PBEsol predicts that monoclinic CrMo5W2N8 (Pm) (ε_[010] = -3%, uniaxial) has a mean density of states in a window of roughly ±0.4 eV centred on EF of 0.429 states/eV per atom, an E(ε) − E(0) of 16.52 meV/atom and a stress along the uniaxial loading direction (positive for tension) of -18.80 GPa.
LDA gives tetragonal NiCo2Ti (P4/mmm) (+1.6% (100) biaxial strain) a mean density of states in a window of roughly ±0.2 eV centred on EF of 1.048 states/eV per atom, a mean Fermi speed of 2.255 10⁵ m/s, a spin polarization P close to the Fermi level of -38.47 % and a maximum local spin moment of 0.808 μB.
PBEsol predicts that orthorhombic MoW2Si6 (C222) (+1% (001) biaxial strain) has an atomic volume of 13.5 Å^3/atom.
PBEsol gives FeCo3 (P4/mmm) a magnetic moment of 1.79 μ_B/atom.
PBEsol predicts that monoclinic Al5GaP6 (Cm) (remark: doubtful) has a me* of 0.32 m₀.
r²SCAN predicts that cubic ordered Si0.625Ge0.375 (P-43m) (at 2 gigapascals) has a min. optical phonon freq. at Γ (imag. as negative) of 105.3 cm^-1.
r²SCAN gives LiMgN (Pnma) (-4.5% biaxial strain in the (100) plane, other dimensions held) a calculated Eg^dir of 2.838 eV. Experimentally, unstrained LiMgN (alloy, Fm-3m) has a band gap of 3.3 eV.
r²SCAN gives W3MoO12 (I4mm) (-2.4% uniaxial strain along [110], other dimensions held) (remark: doubtful: two programs disagree under PBEsol) an E(ε) − E(0) of 9.299 meV/atom.
PET-MAD-S 1.6+D3(BJ) (machine-learned potential) predicts that monoclinic AlGaIn2Sb4 (Cm) (remark: without LO-TO splitting) has a highest phonon wavenumber at q = 0 (without LO–TO splitting) of 313 cm^-1.
r²SCAN predicts that ZrSi3O8 (C2/m) has a hole eff. mass (directional harmonic avg.) of 1.583 m₀.
PBE predicts that trigonal ordered In0.625Al0.375N (P3m1) (-0.8% (0001) biaxial strain) has a cell length a of 3.368 Å, a length of lattice vector c of 22.41 Å, a volumetric mass density of 5.786 g cm⁻³, a mean distance to the closest neighbouring atom of 2.010 Å, a shortest N–neighbor distance in the first coordination shell of 1.877 Å and a maximum first-shell N–neighbour separation r_max of 2.202 Å.
PBE+D3(BJ) predicts that monoclinic Bi2Sb2STe5 (C2/m) has a ΔEf of -0.20 eV atom⁻¹.
LDA gives tetragonal SnHf2SiO8 (I-4m2) an atomic volume of 11.6 Å^3/atom.
PBE+D3(BJ) predicts that monoclinic MoTaS4 (C2/m) has a cell length a of 24.48 Å, a b-axis lattice constant of 3.232 Å, a length of lattice vector c of 5.605 Å, a volumetric mass density of 6.230 g cm⁻³, a mean distance to the closest neighbouring atom of 2.421 Å and a conventional unit cell angle β of 103.1 degrees.
LDA gives Zr3SiO8 (R-3m) an atomic volume of 10.1 Å^3/atom.
r²SCAN predicts that monoclinic Nb2FeBa3O9 (C2/m) has a magnetic moment of 0.27 μ_B/atom.
PBE gives rhombohedral HfSiC2 (R3m) (ε_[1-100] = +0.5%, uniaxial) a min. optical phonon freq. at Γ (imag. as negative) of 131.1 cm^-1, a direction-averaged optical dielectric constant of 11.82 and a directionally averaged long-wavelength refractive index of 3.438.
PBE predicts that W6Mo4Ni5 (P42/mnm) has a ΔEf of 0.04 eV atom⁻¹.
r²SCAN predicts that SrCl2 (Pnnm) has a direction-averaged optical dielectric constant of 2.499 and a directionally averaged long-wavelength refractive index of 1.581. Measurements on SrCl2 (Fm-3m) find a refractive index of 1.65 (at 589 nm). Measurements on SrCl2 (fluorite, Fm-3m) find an electronic permittivity of 2.72 (low temperature).
MACE-MPA-0 (machine-learned potential) predicts that GeBi2Te4 (I-4m2) (remark: without LO-TO splitting) has a highest phonon wavenumber at q = 0 (without LO–TO splitting) of 106 cm^-1. In experiments on GeBi2Te4 (R-3m), the highest zone-centre phonon is 152 cm⁻¹ (single crystal, 300 K, Raman scattering).
PBE+D3(BJ) gives AgO2 (Cmcm) (on the lattice of CuO2) a mean distance to the closest neighbouring atom of 1.998 Å and an average distance from the Ag site to its 4 nearest neighbors of 2.004 Å.
PBEsol predicts that monoclinic CoSb2 (ε_[100] = +2.4%, uniaxial) has an atomic volume of 19.8 Å^3/atom.
PET-OMAD-S (machine-learned potential) gives rhombohedral InAg3Au (R3m) (-1.5% (0001) biaxial strain) an atomic volume of 17.6 Å^3/atom.
HSE06 predicts that trigonal TaZrHfN3 (P-3m1) has a calculated band-gap energy of 0.00 eV.